DFT results

[r²SCAN] Na3SnSiO4(BO3) in P21/m: mean atomic volume = 12 A^3/atom
[r²SCAN] CeTaN2S in P4mm: density of states at the Fermi level with spin-orbit coupling = 0.41 per eV per atom
[r²SCAN] SrMgPd2Ga2 in P-3m1: interband ε2 at 0.5 eV = 27, interband ε2 at 0.75 eV = 30, interband ε2 at 1 eV = 28, interband ε2 at 1.25 eV = 15, interband ε2 at 1.5 eV = 12, interband ε2 at 2 eV = 15
[r²SCAN] Ca3Cu6Sn5 in Immm, no. 71: ωp = 3.99 eV, vF,rms = 5.65 ×10⁵ m/s, product of resistivity and mean free path = 19.5 ×10⁻¹⁶ Ω m², smallest principal plasma frequency = 3.31 eV, highest plasma frequency ωp in any direction = 4.52 eV, resistivity scaling figure of merit ρλ for the best axis = 17.5 ×10⁻¹⁶ Ω m²
[r²SCAN] As2BaIr in Cmcm, no. 63: L* value = 72, a* value = 0.00, CIELAB b* (+ yellow, − blue) = 1, CIELAB chroma = 2
[r²SCAN] EuHf(PO4)2 in C2/m: me* = 1.40 m_0
[r²SCAN] CaNiPaS4 in P21/m, no. 11: Ca-site Vzz = -1.33 ×10²¹ V/m², EFG asymmetry (Ca) = 0.37, abs(CQ) for Ca = 1.31 MHz, max. NQR freq. (Ca) = 0.277 MHz, Ni-site Vzz = -6.47 ×10²¹ V/m², EFG asymmetry (Ni) = 0.47
[r²SCAN] F2ORu in P21/c, no. 14: shear modulus = 29.0 GPa, modulus of elasticity in tension = 74.5 GPa, negative ratio of transverse to axial strain = 0.28, ρ = 5.00 g/cc, bulk modulus under hydrostatic loading = 52.9 GPa, AU = 0.91
[r²SCAN] CoMo3Zr2 in R-3m, no. 166: maximum local spin magnetic moment μ_spin within a sphere = 1.57 Bohr magnetons
[r2SCAN+rVV10] Cs2PaPr2S6 in C2/m, no. 12: mh* (∥ a) = 15 m_0, hole eff. mass (b direction) = 22 m_0
[r²SCAN] Au2LaSn2 in P21/m, no. 11: 400–700 nm absorption cross section per volume of a sphere in water in the small-particle limit = 15 μm²/μm³, 700–1350 nm absorption cross section per volume of a sphere in water in the small-particle limit = 5.6 μm²/μm³
[r²SCAN] Sr2MgAg3 in Cm: interband ε2 at 3 eV = 4.0, interband ε2 at 5 eV = 3.0
[r²SCAN] Ag4BaCa2Mg in R-3m, no. 166: hyperbolic bandwidth = 0.00 eV, mean ε2 over 800–2500 nm (interband only, no Drude term) = 39
[r²SCAN] AlBCsHO9P2 in P21/c, no. 14: mean atomic volume = 12 A^3/atom; vs experiment: volume 12.25 Å³/atom (295 K, diffraction)
[r²SCAN] AgF6IrPd in P42nm, no. 102: E_form = -1.4 eV per atom
[r2SCAN+rVV10] C8H8Br2CdN2S2 in P-1, no. 2: 2p orbital population per C atom (occupied states) = 2.7, occupied C 2p band center relative to the valence band maximum = -5.26 eV, 3p orbital population per S atom (occupied states) = 3.7, occupied S 3p band center relative to the valence band maximum = -3.89 eV, 4p orbital population per Br atom (occupied states) = 5.7, occupied Br 4p band center relative to the valence band maximum = -1.43 eV
[r²SCAN] Ca3InNi3 in Cmcm, no. 63: mean atomic volume = 21 A^3/atom
[r²SCAN] Na4NpO4(OH)3·2H2O in P-1: mean Bader charge on sodium atoms = 0.89 e, mean Bader charge on neptunium atoms = 2.91 e, mean Bader charge on oxygen atoms = -1.19 e, mean Bader charge on hydrogen atoms = 0.60 e
[r²SCAN] B2Fe4MnSi in I4/mcm, no. 140: 400–700 nm absorption cross section per volume of a sphere in water in the small-particle limit = 17 μm²/μm³, 700–1350 nm absorption cross section per volume of a sphere in water in the small-particle limit = 5.1 μm²/μm³
[r2SCAN+U shifted to the HSE06 gap] KMnMo2O8 in P-1, no. 2: n∞ = 1.90, electronic dielectric constant = 3.63, real refractive index (589 nm) = 1.96, birefringence Δn at long wavelengths = 0.058, optical anisotropy Δn (589 nm) = 0.068, Abbe value = 23
[r²SCAN] Cu3Pd2Pt3 in C2/m, no. 12: B0 = 204 GPa
[r2SCAN + SOC] MnRh3Y2 in R-3m, no. 166: magnetic anisotropy constant K = 0.20 MJ/m³, E_MCA = 0.14 meV per magnetic atom
[r2SCAN+rVV10] AsHgP in Cm, no. 8: mean atomic volume = 23 A^3/atom
[HSE06] As2CsCu2K3 in Pm, no. 6: calculated Eg^dir = 1.57 eV, calculated band gap including spin-orbit coupling = 1.57 eV